Computed values

When Sn substituting for Ga in YRhInGa4 [P4/mmm] (1 in 16) is calculated with PBEsol+DMFT, the largest long-lived d-shell local moment in the paramagnetic state is 0.043 μB and the maximum equal-time d-shell moment is 1.165 μB.
When the (100) surface of Sb1 Sr2 [I4/mmm, No. 139] (4.9 Å thick film) is calculated with DFT (LDA) (remark: doubtful: it includes the strain energy of another functional's geometry), the E_surf is 0.5 J/m².
We ran SG4 on a neutral Vac_Si center in Ni9 Sb2 Si1 [P4/mmm, No. 123] (calculated in a cell of 48 atoms) and found that its average DOS within approximately ±0.4 eV of the Fermi level is 0.747 states/eV per atom.
When the (001) surface of Ge1 Pt1 Zr1 [Pnma, No. 62] (3.8 Å thick film) is calculated with r2SCAN+SOC, the vacuum work function is 3.7 eV.
We ran DFT-PBEsol on the (11-20) surface of Hg1 Mn1 Se2 [R-3m, No. 166] (8.4 Å thick film) and found that its average DOS within approximately ±0.2 eV of the Fermi level is 0.370 states/eV per atom, its degree of spin polarisation around EF is -5.22 % and its maximum spin magnetic moment on a single atom is 2.722 μB.
We ran r2SCAN+rVV10 on the (010) surface of Hf1 Pt1 Si2 [Pmn2_1, No. 31] (5.7 Å thick film) (remark: doubtful) and found that its vacuum work function is 4.7 eV.
We ran hybrid DFT (HSE06) on a neutral Te-on-Na antisite in Rb5NaO2Te [P4/mmm] (36-atom cell) (remark: doubtful) and found that its theoretical max. energy gap near EF is 1.063 eV.
We ran MS-PBEl on the (110) surface of GaTaO4 [C2/m] (3.6 Å film) and found that its theoretical band gap is 4.1 eV. In experiments on bulk GaTaO4 (P2/c), the band gap is 4.61 eV (powder, diffuse reflectance).
When an atomically thin sheet of Cr1 I1 Se1 [Pmmn, No. 59] (2 monolayers) is calculated with r2SCAN+rVV10, the mean nearest-neighbour distance is 2.593 Å, the thickness t measured between outermost atomic centres is 14.78 Å and the mean spacing of neighbouring layers is 8.743 Å.
When Ag3 O4 [P2_1/c, No. 14] is calculated with DFT-PBEsol (remark: doubtful: two programs disagree under PBEsol), the heat of formation is -0.1 eV per atom.
We ran MS-PBEl on a Pd_Ru center (site 1 of 2) in Hf5 Ru3 [P4/mmm, No. 123] (substituted fraction x = 1/12) and found that its average DOS within approximately ±0.4 eV of the Fermi level is 0.695 states/eV per atom.
When the (110) surface of ZrCu2Zn [Fm-3m] (4.3 Å film) is calculated with WC, the vacuum work function is 4.0 eV.
When a neutral Sb interstitial in In7P6Sb [R3m] (42-atom cell, from the pure elements) is calculated with PET-OMat-S (machine-learned potential), the E_form is 2.0 eV.
We ran RS-DDH on Mg1 Se2 Te4 Zn5 [P3m1, No. 156] and found that its theoretical max. energy gap near EF is 1.643 eV and its theoretical gap between the highest occupied and lowest unoccupied levels is 1.643 eV.
We ran DFT (r2SCAN) on the (001) surface of B-type Y2O3 (5.6 Å thick film) and found that its electron affinity is 1.5 eV. Measurements on Y2O3 (Ia-3) find an electron affinity of 1.84 eV.
When a neutral Cd vacancy in Cd2HgO3 [Cm] (30-atom cell) is calculated with PBEsol0 (remark: doubtful), the theoretical max. energy gap near EF is 1.229 eV.
When an In_Ta center in wolframite-type ScTaO4 (substituted fraction x = 1/8) is calculated with DFT-PBEsol, the theoretical max. energy gap near EF is 3.970 eV and the theoretical gap between the highest occupied and lowest unoccupied levels is 0.000 eV.
When a neutral Sb_i center in Ba5 Sb3 [P6_3/mcm, No. 193] (32-atom supercell, Sb-rich conditions) is calculated with hybrid DFT (HSE06) (remark: doubtful: it includes the strain energy of another functional's geometry), the E_form is -1.7 eV.
When the (110) surface of HfTiMnRh [P4mm] (6.5 Å film) is calculated with PET-OMat-S (machine-learned potential), the E_surf is 2.1 J/m².
When the (001) surface of Mo1 Ta3 [P4/nmm, No. 129] (13.0 Å thick film) is calculated with hybrid DFT (HSE06), the vacuum work function is 3.9 eV.
We ran DFT-PBEsol on a Pd_Cu center (site 1 of 2) in kesterite-type Cu2ZnGeS4 (substituted fraction x = 1/8) and found that its substitution energy E_sub is 1.0 eV.
We ran DFT-PBEsol on a neutral Vac_Sc center (site 1 of 2) in Nb1 O8 Sc2 Ta1 [C2, No. 5] (supercell size: 24 atoms, reference: pure elements) and found that its E_form is 14.1 eV.
When a neutral Va_Nb center (site 3 of 5) in Nb14 Pt1 V1 [P4/mmm, No. 123] (calculated in a cell of 32 atoms) is calculated with hybrid DFT (HSE06), the average DOS within approximately ±0.4 eV of the Fermi level is 0.812 states/eV per atom.
When the (010) surface of Ag1 Al1 Sr2 [P2_1/m, No. 11] (9.3 Å thick film) is calculated with hybrid DFT (HSE06) (remark: doubtful: it includes the strain energy of another functional's geometry), the E_surf is 0.6 J/m².